First-principles data

We ran r2SCAN0 on ordered Rb$_2$Hg$_{0.875}$Zn$_{0.125}$F$_4$ in Pmmm and found that its calculated band-gap energy is 4.70 eV.

We ran QSGW on tritin tetraoxide in P2$_1$/c and found that its calculated band-gap energy is 3.59 eV. In the lab, Sn3O4 (P21/c) shows a band gap of 2.46 eV (powder, nanostructure, UV-vis diffuse reflectance).

When Ag$_8$Cd$_4$CoSn$_3$Se$_{12}$S$_4$ in Cm is calculated with r2SCAN+rVV10, the calculated band-gap energy is 0.00 eV.

We ran r2SCAN on luzonite Ga$_{0.75}$Al$_{0.25}$As and found that its calculated band-gap energy is 1.30 eV. In the lab, Ga0.75Al0.25As (alloy, F-43m) shows a band gap of 1.81 eV (film, 300 K, direct, reflectivity).

We ran HSE06+D3 on Cu$_2$ZnSiTeS$_3$ in Cm and found that its calculated band-gap energy is 1.98 eV.

We ran HSE06 on Zn$_2$OSe in I$\bar{4}$2d and found that its calculated band-gap energy is 1.83 eV.

We ran r2SCAN on LaMg$_{10}$Pd$_2$ in Fmmm and found that its calculated band-gap energy is 0.00 eV.

When Y$_3$Si$_5$ON$_9$ in Pbcm is calculated with HSE06, the calculated band-gap energy is 3.82 eV. Measurements on it find a band gap of 4.0 eV (powder).

We ran HSE06+D3 on Au2GeTe2S in Cmc21 and found that its calculated band-gap energy is 0.00 eV.

When KNaO in P4/nmm is calculated with HSE06, the calculated band-gap energy is 3.95 eV.

We ran an optimally tuned hybrid with spin-orbit coupling on BiScSe$_3$ in P2$_1$/m and found that its calculated band-gap energy is 0.97 eV.

When Li$_5$TiP$_3$ in P2$_1$/c is calculated with HSE06, the calculated band-gap energy is 1.60 eV.

We ran HSE06 on DySiO in R-3m (remark: 4f levels left out) and found that its calculated band-gap energy is 1.17 eV.

When Rb$_8$Li$_8$Mg$_7$RuO$_{16}$ in Cm is calculated with HSEsol, the calculated band-gap energy is 2.69 eV.

When tetragonal diarsenic pentoxide is calculated with HSE06, the calculated band-gap energy is 3.72 eV.

When BaSrCeBiO$_6$ in P$\bar{1}$ is calculated with HSE06, the calculated band-gap energy is 1.23 eV.

We ran evGW0 on LiSi$_2$N$_3$ in Cmc2$_1$ and found that its calculated band-gap energy is 7.63 eV. In the lab, LiSi2N3 (Cmc21) shows an optical gap of 6.4 eV (the energy of exciton creation, at an unstated temperature, by diffuse reflectance).

When MoAl31Bi16Sb16 in C2 is calculated with HSE06, the calculated band-gap energy is 0.55 eV.

We ran r2SCANh on dicalcium stannate in Pbam and found that its calculated band-gap energy is 4.42 eV. Experiment gives Ca2SnO4 (Pbam) a band gap of 5.05 eV.

When PrAsO in Imm2 is calculated with r2SCAN (remark: 4f levels left out), the calculated band-gap energy is 0.00 eV.

When GaCrSbO6 in P42nm is calculated with r2SCAN+U, the calculated band-gap energy is 0.84 eV.

We ran HSE06 on CuHf6N4 in Cmcm and found that its calculated band-gap energy is 0.00 eV.

We ran HSE06 on Ca$_3$PtAs$_2$ in Pnma and found that its calculated band-gap energy is 0.39 eV.

We ran G0W0 with spin-orbit coupling on Mg$_2$ZnAs$_2$ in P3m1 and found that its calculated band-gap energy is 1.36 eV.

We ran HSE06 on Mg$_3$MoO$_6$ in R3 and found that its calculated band-gap energy is 3.83 eV.

When KAlTe$_2$ in I4/mcm is calculated with HSE06, the calculated band-gap energy is 2.48 eV.

When Ga4Al2O9 in C2/m is calculated with DD-r2SCANH with spin-orbit coupling, the calculated band-gap energy is 6.35 eV.

When rhombohedral germanium monotelluride is calculated with HSE06, the calculated band-gap energy is 0.78 eV. Experiment gives it an optical gap of 0.8 eV (crystalline, approximate absorption edge, probably Burstein-shifted above the true gap).

When thorium tetraboride in P4/mbm is calculated with r2SCAN+rVV10, the calculated band-gap energy is 0.00 eV.

We ran HSE06 on platinum monosulfide in P4$_2$/m and found that its calculated band-gap energy is 1.25 eV. In the lab, PtS (tetragonal, B17, P42/mmc) shows an optical gap of 0.8 eV (polycrystal).

We ran GW (G₀W₀@r2SCAN) on InSbTe in Pnma (start: r²SCAN) and found that its calculated band-gap energy is 1.16 eV.

When ordered Sc$_{0.5}$Al$_{0.5}$N in Pmc2$_1$ is calculated with HSE06, the calculated band-gap energy is 4.26 eV.